DFT results

When the (11-20) surface plane of rhombohedral Ni<sub>2</sub>ScZr<sub>2</sub> [R-3, no. 148] (non-spin-polarized) is calculated with r²SCAN, the E<sub>vac</sub> − E<sub>F</sub> is 3.34 eV.
When Na2PbS2 [C2/c] is calculated with HSE06, the calculated energy gap is 2.56 eV.
We ran r2SCAN+U on triclinic AlCs<sub>2</sub>Mo<sub>4</sub>NiO<sub>16</sub> [P-1, no. 2] and found that its G is 18 GPa and its E is 39 GPa.
When the (011) surface plane of orthorhombic AsBiCaO<sub>6</sub>Zn [Pnma, no. 62] is calculated with r²SCAN, the surface energy per unit area is 0.81 J/m^2.
We ran the study of adsorption in HSE06+D4 (starting from r2SCAN's structures) on the (100) surface plane of orthorhombic B<sub>2</sub>C<sub>2</sub>Mg [Pnnm, no. 58] and found that its C* adsorption energy ΔE<sub>ads</sub> (hybrid DFT, HSE06+D4) is 4.52 eV.
We ran r²SCAN on Ti3AgAu2Al3 [Cmcm] and found that its volume per atom is 17.0 Å^3/atom.
We ran G₀W₀@r2SCAN on orthorhombic LiORb [Pnma, no. 62] and found that its calculated G0W0 band gap is 4.83 eV.
We ran r²SCAN on monoclinic Ag<sub>2</sub>BeO<sub>4</sub>Si [Pc, no. 7] and found that its G is 44 GPa and its E is 118 GPa.
We ran HSE06 on hexagonal germanium arsenide [P6<sub>3</sub>/m, no. 176] and found that its calculated energy gap is 1.94 eV. Experiment gives GeAs (monoclinic layered, C2/m) a band gap of 0.8 eV (single crystal, 77 K, scanning tunnelling spectroscopy).
When tetragonal BaCaH<sub>3</sub>RbS [P4/nmm, no. 129] is calculated with PBEsol ΔSCF, scaled to measurement, the predicted lowest Ce³⁺ 4f → 5d excitation energy is 2.15 eV.
When hexagonal Cr<sub>2</sub>InN<sub>4</sub>Ti<sub>3</sub> [P6<sub>3</sub>/mmc, no. 194] is calculated with r²SCAN, the formation enthalpy is -1.30 eV/atom.
When triclinic As<sub>12</sub>BeCd<sub>7</sub>P<sub>4</sub>Si<sub>7</sub>Ti [P1, no. 1] is calculated with B3LYP, the calculated energy gap is 1.98 eV.